Calculated properties

## DyCd5 (Cmmm)
DFT (r2SCAN) results
bulk modulus B0: 61 GPa

## zeta-Cu10Sn3 (P6_3/m)
DFT (r2SCAN) results
bulk modulus B0: 129 GPa

## YInTe2 (R-3m)
DFT (r2SCAN) results
bulk modulus B0: 32 GPa

## MnNi12Sb3 (P4/mmm)
DFT (r2SCAN) results
bulk modulus B0: 185 GPa

## TiGa2 (I4_1/amd)
DFT (PBEsol) results
bulk modulus B0: 118 GPa

## Mn2Fe(PO4)3 (Pm)
r²SCAN+U results
bulk modulus B0: 56 GPa

## MgNi8Co3(PO4)8 (P1)
r²SCAN+U results
bulk modulus B0: 108 GPa

## Nd4NiGa18 (I4/mmm)
DFT (r2SCAN) results
bulk modulus B0: 78 GPa

## Y3AlC3 (Pmma)
r²SCAN+D4 results
bulk modulus B0: 89 GPa

## ZrTi4Be5 (P4/mmm)
r²SCAN+rVV10 results
bulk modulus B0: 127 GPa

## zincochromite (zinc chromite)
DFT (r2SCAN) results
bulk modulus B0: 200 GPa
measured: bulk modulus 183.1 GPa (spinel)

## BaZr(BO3)2 (barium zirconium borate) (R-3)
DFT (r2SCAN) results
bulk modulus B0: 97 GPa

## Ag8Zn3Sc4VF28 (P-1)
DFT (r2SCAN) results
bulk modulus B0: 66 GPa

## Cs2CdSnO4 (I-4)
r²SCAN+rVV10 results
bulk modulus B0: 49 GPa

## RbAgZrS3 (Cmc2_1)
DFT (r2SCAN) results
bulk modulus B0: 26 GPa

## HfTeO5 (Cc)
DFT (r2SCAN) results
bulk modulus B0: 118 GPa